DFT results

According to HSE06, the (001) surface of TaPt2 (I4/mmm) (4.2 Å film) has a calculated band gap E_g of 0.00 eV. According to HISS, the (110) surface of Hf2NbAg (P4/mmm) (4.8 Å film) has a calculated band gap E_g of 0.00 eV. At the revTPSS level, hexagonal trivanadium tetrasulfide (V3S4) (P63/m) shows a calculated band gap E_g of 0.00 eV. At the HSE06 level, the (11-20) trigonal Hg2ZnSTe2 surface (P3m1) (thickness t = 6.5 Å) shows a calculated band gap E_g of 1.76 eV. At the r²SCAN+rVV10 level, orthorhombic SrNi2ZnF8 (Cmmm) shows a calculated band gap E_g of 3.01 eV. At the HSE06 level, the (110) cubic V3Ir surface (Fm-3m) (thickness t = 6.3 Å) shows a calculated band gap E_g of 0.00 eV. When bulk V3Ir (A15, Pm-3n) is measured, the band gap is 0 eV (a metal, no gap). According to TM, an isolated sheet of monoclinic ordered W0.5Mo0.5S0.5Se1.5 (P21/m) (thickness 1 layer) has a calculated band gap E_g of 1.68 eV. At the LDA level, ZrZn3 (P63/mmc) shows a calculated band gap E_g of 0.00 eV. At the PBEsol+DMFT level, orthorhombic Nb2Pt3 (Immm) shows a calculated band gap E_g of 0.00 eV. At the r2SCAN level, cubic NbW3 (Fm-3m) shows a calculated band gap E_g of 0.00 eV. At the HISS level, a (001) surface slab of BaMgS2 (around 9 Å in thickness, indices relative to the ordered structure's axes, outermost Ba exchanged for Sr) shows a calculated band gap E_g of 3.93 eV. According to PBEsol, rhombohedral Bi2ScAlO6 (R3) has a calculated band gap E_g of 2.91 eV. According to LDA, a (11-20) surface slab of ZrAuGa (≈9 Å thick, Au → Zn substitution at the outermost Au sites) has a calculated band gap E_g of 0.00 eV. According to HISS+SOC, the (100) orthorhombic ordered PbS0.6Se0.2Te0.2 surface (Imm2) (thickness t = 4.3 Å) has a calculated band gap E_g of 1.20 eV. At the r2SCAN level, the (100) surface of PdAu4Ag3 (I4/mmm) (4.0 Å film) shows a calculated band gap E_g of 0.00 eV. According to HSE06, the (11-20) hexagonal Sc2PBi surface (P63/mmc) (thickness t = 7.6 Å) has a calculated band gap E_g of 0.00 eV. According to PBEsol, trigonal Ba8CaSe3Te6 (P31m) has a calculated band gap E_g of 1.42 eV. According to HSE06, the (11-20) facet of trigonal cobalt antimonate (CoSb2O6) (P-31m) (thickness t = 10.4 Å) (remark: not the ground state) has a calculated band gap E_g of 1.76 eV. Experiment gives bulk CoSb2O6 (P42/mnm) an optical gap of 1.82 eV (powder, UV-visible spectroscopy). According to SCAN+rVV10, an isolated sheet of hexagonal Ni2AsSe2 (P63/mmc) (thickness 1 layer) has a calculated band gap E_g of 0.00 eV. According to vdW-DF3-opt1, the (010) orthorhombic Rh2AgZn3 surface (Cmmm) (thickness t = 19.0 Å) has a calculated band gap E_g of 0.00 eV. At the HISS level, the (010) monoclinic ordered Ga0.6Al0.4P0.8Sb0.2 surface (Cm) (thickness t = 7.9 Å) shows a calculated band gap E_g of 2.03 eV. At the HSE12s level, monoclinic AgInTeSe (P21) shows a calculated band gap E_g of 0.70 eV. According to HSE06, the (110) cubic LiZrRhPb surface (F-43m) (thickness t = 11.5 Å) has a calculated band gap E_g of 0.21 eV. At the HSE06 level, rhombohedral TlLaIn2Cl6 (R3) shows a calculated band gap E_g of 4.07 eV. According to PBEsol+DMFT, a (10-10) surface slab of HfRhAs (around 11 Å in thickness, indices relative to the ordered structure's axes, outermost Hf exchanged for Zr) has a calculated band gap E_g of 0.00 eV. At the HSE06 level, triclinic ordered In0.8Ga0.2 (P-1) shows a calculated band gap E_g of 0.00 eV. According to r2SCAN, tetragonal Zr4NiCu (I422) has a calculated band gap E_g of 0.00 eV. According to HSE06, the (001) surface of HfTi5In6 (Immm) (19.0 Å film) has a calculated band gap E_g of 0.00 eV. According to HSE12, the (001) surface of NbPtSi (Pnma) (3.7 Å film) has a calculated band gap E_g of 0.00 eV. According to OFR2, the (001) orthorhombic MoNi3 surface (Pmmn) (thickness t = 4.4 Å) has a calculated band gap E_g of 0.00 eV. At the HSE06 level, the (001) tetragonal VPd surface (P4/nmm) (thickness t = 5.9 Å) shows a calculated band gap E_g of 0.00 eV. According to r2SCAN, a (110) surface slab of ScPt2In (ca. 7 Å thick) has a calculated band gap E_g of 0.00 eV.